Calculated properties

| Formula | Symmetry | System | Method | Remark | Result | experiment |
|---|---|---|---|---|---|---|
| V2ScLuO8 | I-4m2 | - | PBEsol | - | static dielectric constant 15.8 | - |
| strontium metatantalate | P-31m | - | HSE06 | - | calculated smallest direct gap 5.979 eV | SrTa2O6 (orthorhombic, Pnma): band gap = 4.4 eV |
| PbAgAsO4 | P-1 | - | PBEsol | doubtful | mean electron effective mass 0.80 m_e | - |
| Zr3La | Pmm2 | - | r2SCAN | - | density 6.558 g/cm³; mean distance to the nearest neighbour 3.156 Å; lattice constant a 3.258 Å; lattice constant b 5.351 Å; lattice constant c 5.992 Å; mean distance from the La site to its 12 nearest neighbours 3.373 Å | - |
| RuMo5 | P4/mmm | - | PET-MAD-S 1.6 (machine-learned potential) | - | formation energy 0.07 eV/atom | - |
| GaInAlBAs4 | Pm | 6 GPa | PBEsol | without LO-TO splitting | highest zone-center phonon frequency 615 cm-1 | - |
| PtLi5 | P-62m | - | MACE-MPA-0 (machine-learned potential) | - | formation energy -0.28 eV/atom | - |
| SrV2O6 | C2/m | - | r2SCAN+D3(BJ) | - | static dielectric constant 22.6 | - |
| CoPdO2 delafossite | - | - | r2SCAN | - | density of states within about 0.2 eV of the Fermi level 0.122 states/eV per atom; Drude plasma energy (mean over directions) 3.772 eV; Drude plasma energy (in the basal plane) 4.616 eV; resistivity times mean free path, ρλ (mean over directions) 23.30 10⁻¹⁶ Ω m²; resistivity times mean free path, ρλ (in the basal plane) 15.56 10⁻¹⁶ Ω m² | plasma energy = 0.285 eV (along c, at room temperature, from a fit to reflectance spectra, on a single crystal), plasma energy = 4.09 eV (single crystal, in the basal plane, Drude fit to the optical conductivity) |
| ZnHgCd2Te4 | Pmm2 | - | N12 | without LO-TO splitting | highest zone-center phonon frequency 166 cm-1 | - |
| Al2ZnHf3 | P4/mmm | - | PET-MAD-S 1.6 (machine-learned potential) | - | elastic constant C44 97.25 GPa; Poisson's ratio (Hill average) 0.275; longitudinal speed of sound in a polycrystal 4.370 km/s; transverse speed of sound in a polycrystal 2.436 km/s; elastic Debye temperature 307.4 K | - |
| TiLa2SrO6 | C2/m | - | r2SCAN | - | mean electron effective mass 1.53 m_e | - |
| Rb3CsSe2 | P-4m2 | - | HSE06 | - | calculated band gap 2.54 eV | - |
| Y6Co4NiPd | I4/mmm | -1.2% uniaxial strain along [100] | r2SCAN | - | lattice constant c 20.41 Å; density 6.582 g/cm³; mean distance to the nearest neighbour 2.909 Å; shortest distance from Pd to its first shell of neighbours 2.954 Å; longest distance from Pd to its first shell of neighbours 2.983 Å; mean transverse strain 0.319 % | - |
| InAl4Sb4As | R3m | - | r2SCAN | without LO-TO splitting | highest zone-center phonon frequency 355 cm-1 | - |
| LiZrPtGa | F-43m | - | DD-PBE0 | - | calculated smallest direct gap 2.002 eV | - |